Calculated properties

formula; symmetry; system; theory; remark; result; measured
Al2Cu; P-3m1, #164; (11-20) plane strained biaxially by +4.5%, remaining dimensions unchanged; EAM (force field); doubtful: it relaxed to a cell whose proportions differ from the given one's by over 8%; "energy relative to the unstrained cell 39.63 meV/atom; mean in-plane stress, positive in tension 7.856 GPa"; -
Y2GeSiO7; Cm, #8; +1.5% [001] uniaxial strain; DFT-PBE; -; "longest distance from Si to its first shell of neighbours 1.660 Å; mean transverse strain -0.500 %"; -
Ge2AlTaO6; P4/mmm; -; DFT-PBEsol; -; lowest optical phonon at the zone centre (negative if imaginary) -220.3 cm⁻¹; -
ordered In0.5Al0.5N; P3m1, #156; -; DFT (LDA); doubtful: it includes the strain energy of another functional's geometry; energy of formation -0.82 eV per atom; -
half-Heusler ZrNiSn; F-43m; +2% biaxial strain in the (001) plane, other dimensions held; DFT-PBEsol; -; lowest optical phonon at the zone centre (negative if imaginary) 180.6 cm⁻¹; -
ordered In0.25Ga0.375Al0.375N; Pm, #6; -; rSCAN; -; volume 12.0 Å³ per atom; -
brookite TiO2; Pbca; +0.8% biaxial strain in the (010) plane; MACE-MPA-0+D3(BJ) (machine-learned potential); -; volume 10.9 Å³ per atom; unstrained TiO2 (Pbca): volume = 10.72 Å³/atom (diffraction)
ordered InGa0.5Al0.5O3; P-6m2, #187; +1% [0001] uniaxial strain; DFT-PBE; -; volume 11.6 Å³ per atom; -
cubic perovskite RbZnF3; -; +2% isotropic strain within the (110) plane; HSE06@PBE; -; calculated band gap 6.18 eV; -
Cs2TiCl6; Fm-3m; -; PET-OMat-S+D3(BJ) (machine-learned potential); -; volume 30.0 Å³ per atom; volume = 29.64 Å³/atom (diffraction)
Sn3SSe2; Immm, #71; -; PET-MAD-S 1.6 (machine-learned potential); -; volume 26.5 Å³ per atom; -
GaAs; -; +3% isotropic strain within the (001) plane; bond-order (force field); -; lowest optical phonon at the zone centre (negative if imaginary) 292.6 cm⁻¹; -
ordered MoS0.5Se1.5; Imm2, #44; (010) plane strained biaxially by +2%, remaining dimensions unchanged; rev-vdW-DF2; -; mean electron mass 0.66 electron masses; -
In3Ga3NAs5; Pm, #6; -0.8% [001] uniaxial strain; PET-OMat-S (machine-learned potential); -; volume 24.0 Å³ per atom; -
ordered Ge0.5Si0.5O2; Cmmm, #65; +2% [010] uniaxial strain; DFT (LDA); -; calculated band gap 3.22 eV; -
ZrPtS4; P2/m, #10; -4.5% [010] uniaxial strain; PET-OMat-S+D3(BJ) (machine-learned potential); -; "energy relative to the unstrained cell 18.57 meV/atom; uniaxial stress, positive in tension -6.726 GPa"; -